Compound; Symmetry; System; measured; Theory; Remark; Result
BaReF6; R-3m; -; -; DFT-HSE06; -; "calculated largest spacing between adjacent energy levels near the Fermi level 4.042 eV; calculated electronic gap between occupied and empty levels 4.042 eV; maximum site-projected spin moment 2.690 μ_B"
cubic pyrochlore Ca2Ta2O7; -; -; -; DFT (LDA); -; "calculated largest spacing between adjacent energy levels near the Fermi level 2.309 eV; calculated electronic gap between occupied and empty levels 2.309 eV"
Sr3CaIrO6; R-3c, No. 167; substitutional Cl on the O site, 1 of 24 replaced; -; DFT-r2SCAN; doubtful: the cells may differ in a second way, such as a distortion that only some of them made, so their differences needn't come from the stated change; "calculated largest spacing between adjacent energy levels near the Fermi level 2.123 eV; calculated electronic gap between occupied and empty levels 0.113 eV"
ordered GaP0.75As0.25; I-42m, No. 121; substitutional Ge on the As site, 1 of 4 replaced; GaP0.75As0.25 (alloy, F-43m): band gap 2.12 eV (300 K, indirect, single-crystal epitaxial film, optical measurement); DFT-HSE06; -; "calculated largest spacing between adjacent energy levels near the Fermi level 1.740 eV; calculated electronic gap between occupied and empty levels 0.000 eV"
LiCaMgSiN3; C2/m; C substituting for N (4-fold site), 1 in 12; LiCaMgSiN3 (C2/m): band gap 4.6 eV (powder, doped, UV/vis reflectance edge); TM; -; "calculated largest spacing between adjacent energy levels near the Fermi level 1.981 eV; calculated electronic gap between occupied and empty levels 0.586 eV"
Ba2ZnN2; I4/mmm; neutral Li interstitial, 25-atom cell; -; DFT (LDA); -; "calculated largest spacing between adjacent energy levels near the Fermi level 0.531 eV; calculated electronic gap between occupied and empty levels 0.000 eV"
CsNaPH; P3m1; -; -; DFT-HSE06; -; "calculated largest spacing between adjacent energy levels near the Fermi level 1.887 eV; calculated electronic gap between occupied and empty levels 1.887 eV"
HCrO2; Cc, No. 9; -; HCrO2 (phase not stated): optical gap 3.0 eV (n-type inner layer of passive film on Cr, pH 8.5 buffer, photocurrent spectroscopy); DFT-HSE06; -; "calculated largest spacing between adjacent energy levels near the Fermi level 4.568 eV; calculated electronic gap between occupied and empty levels 4.568 eV; maximum site-projected spin moment 2.584 μ_B"
Bi3InSb2Te9; -; 2D sheet; -; HISS; -; "calculated largest spacing between adjacent energy levels near the Fermi level 1.265 eV; calculated electronic gap between occupied and empty levels 1.265 eV"
In2GaAlSb4; P-4m2, No. 115; neutral Al monovacancy, 32-atom host supercell; -; DFT-r2SCAN; -; "calculated largest spacing between adjacent energy levels near the Fermi level 0.304 eV; calculated electronic gap between occupied and empty levels 0.000 eV"
ordered CdSe0.375Te0.625; Cm, No. 8; -; -; PBEsol+D3; -; "calculated largest spacing between adjacent energy levels near the Fermi level 0.503 eV; calculated electronic gap between occupied and empty levels 0.503 eV"
AgAlSnSe4; Imma, No. 74; -; AgAlSnSe4 (tetragonal): band gap 1.85 eV; DFT-HSE06; -; "calculated largest spacing between adjacent energy levels near the Fermi level 0.684 eV; calculated electronic gap between occupied and empty levels 0.684 eV"
MgO; Ibam, No. 72; -; MgO (Fm-3m): band gap 7.6 eV; r2SCAN+rVV10; -; "calculated largest spacing between adjacent energy levels near the Fermi level 3.734 eV; calculated electronic gap between occupied and empty levels 3.734 eV"
BiInS3; Pnma, No. 62; substitutional Cd on the Bi site, 1 of 8 replaced; BiInS3 (Pnma): band gap 1.3 eV (film, 500 nm, optical absorption); DFT-HSE06; -; "calculated largest spacing between adjacent energy levels near the Fermi level 2.349 eV; calculated electronic gap between occupied and empty levels 0.000 eV"
Cu4Ga3AlSe8; P1; neutral Se vacancy (site 7 of 8), 32-atom cell; -; M05; -; "calculated largest spacing between adjacent energy levels near the Fermi level 2.589 eV; calculated electronic gap between occupied and empty levels 2.589 eV"
Li2InGaS4; I-4; -; -; DFT-HSE06; -; "calculated largest spacing between adjacent energy levels near the Fermi level 3.679 eV; calculated electronic gap between occupied and empty levels 3.679 eV"
Cd3ZnSe2Te2; Pmm2; neutral Cd-on-Te antisite (next to 4 Cd), 32-atom cell; -; DFT-HSE06; -; "calculated largest spacing between adjacent energy levels near the Fermi level 0.752 eV; calculated electronic gap between occupied and empty levels 0.752 eV"
WMoS3Te; R3m; -; -; HSE06+D3(BJ); -; "calculated largest spacing between adjacent energy levels near the Fermi level 0.788 eV; calculated electronic gap between occupied and empty levels 0.788 eV"
Y3Sc5N8; Cm; -; -; DFT-HSE06; -; "calculated largest spacing between adjacent energy levels near the Fermi level 0.945 eV; calculated electronic gap between occupied and empty levels 0.945 eV"
GeSi2; Amm2; -; -; DFT-HSE06; -; "calculated largest spacing between adjacent energy levels near the Fermi level 0.866 eV; calculated electronic gap between occupied and empty levels 0.866 eV"
stannite Cu2ZnSiTe4; I-42m; -; band gap 1.47 eV (stannite, 300 K, direct); DFT-HSE06; -; "calculated largest spacing between adjacent energy levels near the Fermi level 1.046 eV; calculated electronic gap between occupied and empty levels 1.046 eV"
ilmenite-type ZnSiO3; -; substitutional Pt on the Zn site, 25% Pt doping; -; DFT-PBEsol; -; "calculated largest spacing between adjacent energy levels near the Fermi level 0.861 eV; calculated electronic gap between occupied and empty levels 0.861 eV"
Cs2GeSb2; C2/c, No. 15; substitutional Sn on the Ge site, 1 of 6 replaced; -; TPSSh; -; "calculated largest spacing between adjacent energy levels near the Fermi level 1.083 eV; calculated electronic gap between occupied and empty levels 1.083 eV"
WMo3S2Te6; Cm; neutral Te vacancy (site 3 of 6), 24-atom cell; -; DFT-HSE06; -; "calculated largest spacing between adjacent energy levels near the Fermi level 0.293 eV; calculated electronic gap between occupied and empty levels 0.293 eV"